compound  symmetry  case  measured  method  computed band gap [eV]
Gd3SbO7  #63  -  -  HSE06  4.25
RbAu2PSe4  I222  +2.25% biaxial strain in the (001) plane  -  rev-vdW-DF2  1.22
InPbIO6  #149  -  -  QSGW  4.53
VCo3  #194  -  -  mBEEF  0.00
Mn3P  #82  ε_[001] = -1.6%, uniaxial  unstrained Mn3P (I-4): band gap 0 eV (a metal, no gap)  HSE06  0.00
CsAlS2  #15  under uniaxial strain of -2.25% in the [010] direction, other dimensions fixed  -  LDA  3.27
Ga6InN2As5  #8  -  -  mBEEF  0.00
B2 TiAu  Pm-3m  -  -  r²SCAN+SOC  0.00
tetragonal TiRh  -  -  TiRh (phase not stated): band gap 0 eV (a metal, no gap)  LAK  0.00
LaHfP2  #166  -  -  GGA-PBEsol  0.00
Zr4HfSiN2  #187  -  -  GGA-PBEsol  0.00
MgLaNi2P2  #164  -  -  PBEsol+DMFT  0.00
Ru2Co11NiZn2  #139  -  -  SOGGA11  0.00
Mg2Sc6O  Fm-3m  -3.6% biaxial strain in the (001) plane  -  HSE06  0.00
Cu2Bi2SnO4SeS  #63  -  -  TASK  0.00
MgPt5Pd2  #139  -  -  r²SCAN  0.00